DFT results

Task: estimate the PET-OMAD-S (machine-learned potential) result for Pb3S2Se in Cmcm.
Answer: cell volume per atom 27 Å^3/atom

Task: estimate the DFT (PBEsol) result for Sr5Se4Te in Immm.
Answer: cell volume per atom 31 Å^3/atom

Q: What does r2SCAN meta-GGA give for Ga2Al2N3As in Pm?
A: The cell volume per atom is 13 Å^3/atom.

Task: estimate the PET-OMAD-S (machine-learned potential) result for Sr3VPO8 in R3m (at 5 GPa).
Answer: cell volume per atom 13 Å^3/atom

Task: estimate the SCAN result for FeB-type TiSi in Pnma ((100) in-plane biaxial strain of -0.8%).
Answer: cell volume per atom 15 Å^3/atom

Task: estimate the DFT (PBEsol) result for RbK2NaBr4 in P2/m.
Answer: cell volume per atom 34 Å^3/atom

In the lab, CuSn (P63/mmc) shows a volume of 19.33 Å³/atom (diffraction).
Q: What does PET-OMat-S (machine-learned potential) give for CuSn in P6/mmm?
A: The cell volume per atom is 20 Å^3/atom.

Task: estimate the r2SCAN meta-GGA result for L11 PtCu ((11-20) in-plane biaxial strain of +3%).
Answer: cell volume per atom 14 Å^3/atom

Task: estimate the MACE-MPA-0 (machine-learned potential) result for NaLiZnS2 in P3m1.
Answer: cell volume per atom 19 Å^3/atom

Task: estimate the PET-OMat-S (machine-learned potential) result for InAl2N3 in P-3m1 (+1% [1-100] uniaxial strain).
Answer: cell volume per atom 10 Å^3/atom

Q: What does TM give for CuSiAsTe in R3m?
A: The cell volume per atom is 23 Å^3/atom.

In the lab, unstrained NiGe (Pnma) shows a volume of 13.40 Å³/atom (diffraction).
Task: estimate the r2SCAN meta-GGA result for orthorhombic NiGe in Pnma ((010) in-plane biaxial strain of -0.8%).
Answer: cell volume per atom 13 Å^3/atom

Experimentally, V3Pd (Pm-3n) has a volume of 14.07 Å³/atom (diffraction).
Q: What does r2SCAN meta-GGA give for A15 V3Pd in Pm-3n?
A: The cell volume per atom is 14 Å^3/atom.

Q: What does AM05 give for Mo3W3Pt2 in R32?
A: The cell volume per atom is 15 Å^3/atom.

Q: What does PBEsol+SOC give for WC-type ZrSe?
A: The cell volume per atom is 19 Å^3/atom.

Task: estimate the Stillinger-Weber (force field) result for Zn4SeS2Te in Cm (+1.2% uniaxial strain along [100]).
Answer: cell volume per atom 23 Å^3/atom